hcp Fe in P63/mmc / DFT-r2SCAN / average DOS within approximately ±0.2 eV of the Fermi level: 1.141 states/eV per atom / mean Fermi velocity ⟨vF⟩: 3.754 10⁵ m/s
Ca3Ga2O6 in I4/mmm, +2% uniaxial strain along [100], other dimensions held / DFT-r2SCAN / strong-absorption onset (α = 10 μm⁻¹): 4.814 eV / optical reflectivity at a wavelength of 589 nm: 11.00 % / refractive index n (λ = 589 nm): 1.992 / optical extinction coefficient at a wavelength of 589 nm: 0.000 / refractive index n (λ = 193 nm): 2.355 / optical extinction coefficient at a wavelength of 193 nm: 0.504
tetragonal Ce3NZn in No. 123 / DFT-r2SCAN / formation energy per atom: -0.73 eV/atom
rhombohedral Co9TiVW in No. 160, -3.6% (11-20) biaxial strain / DFT-PBEsol / average DOS within approximately ±0.4 eV of the Fermi level: 1.077 states/eV per atom / energy relative to the unstrained structure: 49.36 meV per atom / average in-plane stress (tensile positive): -20.53 GPa
Sn3Si3C8 in R3m, at 4.5 GPa / DFT-r2SCAN / volume: 11.9 Å³ per atom
tetragonal CoFe4Ni3 in No. 123 / AM05 / computed bandgap: 0.00 eV
tetragonal ordered Mg0.4Hg0.2Zn0.4Te in No. 119 / HSEsol / computed minimum direct band gap: 1.710 eV
orthorhombic O2W in No. 60 / DFT-PBEsol / optical reflectivity at a wavelength of 589 nm: 26.65 % / refractive index n (λ = 589 nm): 2.458 / optical extinction coefficient at a wavelength of 589 nm: 1.203 / refractive index n (λ = 193 nm): 1.883 / optical extinction coefficient at a wavelength of 193 nm: 1.080
tetragonal Cu4KS3 in No. 123, (001) plane strained biaxially by +2%, remaining dimensions unchanged / HSE03 (remark: doubtful: the k-mesh, or the interpolation on it, may be too coarse) / average DOS within approximately ±0.2 eV of the Fermi level: 0.405 states/eV per atom
cubic NbO3Sr, under 10 GPa pressure / MS0 / volume: 12.6 Å³ per atom [experimental value: NbO3Sr (Pnma) at ambient pressure: volume 13.07 Å³/atom (diffraction)]
hexagonal AuCNb2 in No. 194, +2% (11-20) biaxial strain / PBEsol+DMFT / long-time d-shell moment in the paramagnet (maximum over sites): 0.056 μ_B / max. instantaneous d moment: 1.697 μ_B / QP mass enhancement: 1.077
orthorhombic CoIr3Ni2Y6Zn3 in No. 44 / PET-MAD-S 1.6 (machine-learned potential) / volume: 19.1 Å³ per atom
monoclinic ordered K1.5Na0.5AuSb in No. 6 / DFT-PBEsol / computed minimum direct band gap: 0.883 eV
trigonal CuNi in No. 156 / DFT-PBEsol / magnetization M: 0.20 μB/atom
orthorhombic BiS3Sb3Te3 in No. 44, under 2 GPa pressure / DFT-r2SCAN / cell parameter a: 3.810 Å / unit-cell parameter b: 5.740 Å / c: 24.69 Å / calculated density: 6.477 g/cm3 / average nearest-neighbor distance: 2.816 Å / shortest Te–neighbor distance in the first coordination shell: 2.870 Å
tetragonal N4Rb2TiW in No. 82, -1% (001) biaxial strain / LAK / harmonic mean of the directional hole effective masses: 0.717 m_e
cubic Cr7Ge in No. 200 / DFT (LDA) / formation energy per atom: -0.01 eV/atom
C2H7N3S2 in P-1 / rVV10 / computed minimum direct band gap: 1.406 eV
HfZrS2Se2 in P3m1 / PET-OMAD-S (machine-learned potential) (remark: doubtful: it includes the strain energy of another functional's geometry) / configurational energy (Cm ordering taken as zero): -0.144 meV per atom
cubic BCu2Pd6 in No. 225, (001) plane strained biaxially by +3%, remaining dimensions unchanged / DFT-r2SCAN / optical reflectivity at a wavelength of 589 nm: 61.22 % / refractive index n (λ = 589 nm): 2.172 / optical extinction coefficient at a wavelength of 589 nm: 3.513 / refractive index n (λ = 193 nm): 1.468 / optical extinction coefficient at a wavelength of 193 nm: 1.476
tetragonal AlNbO6Sr2 in No. 123, P4/mmm configuration, 33% heteroatomic pairs / RPA@r²SCAN / configurational energy (Fm-3m ordering taken as zero): 62.59 meV per atom
orthorhombic ordered Hf0.5Zr0.5O2 in No. 65 / MACE-MPA-0+D3(BJ) (machine-learned potential) / volume: 12.9 Å³ per atom
InNTi2 MAX phase, -1.5% (0001) biaxial strain / DFT-r2SCAN / strain perpendicular to the (0001) plane: 1.125 %
orthorhombic CoGeMn in No. 62 / DFT-r2SCAN / magnetization M: 1.34 μB/atom [experimental value: saturation moment per atom 1.29 μB (TiNiSi type)]